crystal & space group & system & observed & functional & remark & result \\
\hline
ZrTi3O8 & Cm & -1% biaxial strain in the (100) plane & - & PBE & doubtful & directional harmonic mean hole mass ⟨1/m_h*⟩⁻¹ 3.871 m_e \\
rhombohedral Al4C3 & R-3m & +3% biaxial strain in the (0001) plane & unstrained Al4C3 (R-3m): band gap 2.0 eV (approximate value) & GW (G0W0@PBEsol) & - & calculated band-gap energy 2.08 eV \\
cobalt aluminate spinel & - & - & ordered moment 2.4 μB (spinel, powder, for Co, 1.6 K, zero-field 59Co NMR with measured hyperfine coupling) & PBEsol & not the ground state & maximum spin magnetic moment on a single atom 2.329 μB \\
AlWMoNi & F-43m & - & - & MACE-MPA-0 (machine-learned potential) & - & min. optical phonon freq. at Γ (imag. as negative) 57.35 cm-1 \\